DFT results

Compound  Space group  Case  Theory  Remark  Result  experiment
Pt3TeS2Se3  P3m1  neutral vacancy on the selenium sublattice (site 1 of 3), pure-element reservoirs, 36-atom supercell  optB88-vdW  doubtful: it includes the strain energy of another functional's geometry  E_f 1.33 eV  -
Mg5Y  -  (101) surface slab, t_film ≈ 13 Å, surface ∥ parent {301}_tet  DFT-LDA  -  DOS near EF (about ±0.2 eV) 0.772 states/eV per atom  -
Mg2LaPt2  P4/mmm  neutral vacancy on the magnesium sublattice, supercell size: 30 atoms  GGA-PBEsol  -  DOS near EF (about ±0.4 eV) 0.517 states/eV per atom  -
SrGeF6 (strontium hexafluorogermanate)  Fm-3m  (110) slab, 14.9-Å-thick slab  r²SCAN  -  specific surface energy 0.58 J/m²  -
NaBa2Ni3O6  Fmmm  -  r²SCAN  -  a-axis lattice constant 8.296 Å; cell length b 11.20 Å; unit-cell parameter c 14.32 Å  a = 8.31, b = 11.22, c = 14.397 Å (diffraction, on the paper's own axes)
kesterite-type copper zinc tin sulphide  -  -  BEEF-vdW  -  computed gap between the highest occupied and lowest unoccupied levels 0.146 eV  -
HfCoAl  P-62m  -  GGA-PBEsol  -  bulk modulus B 162 GPa  -
Rh5CuAl6  Immm  (001) slab, 19.1-Å-thick slab  GGA-PBEsol  -  E_vac − EF 4.81 eV  -
Nb4AuZnC2  P-6m2  neutral C interstitial, 32-atom cell, from the pure elements  HSE  doubtful: it includes the strain energy of another functional's geometry  E_f 1.29 eV  -
Y2CuAl3  P3m1  (11-20) slab, 6.6-Å-thick slab  r²SCAN  -  specific surface energy 1.36 J/m²  -
Ta5Rh  Cmmm  (010) slab, 6.8-Å-thick slab  MS-PBEl  doubtful: it includes the strain energy of another functional's geometry  specific surface energy 2.92 J/m²  -
SrGe3  I4/mmm  -  HISS  -  DOS near EF (about ±0.4 eV) 0.303 states/eV per atom  -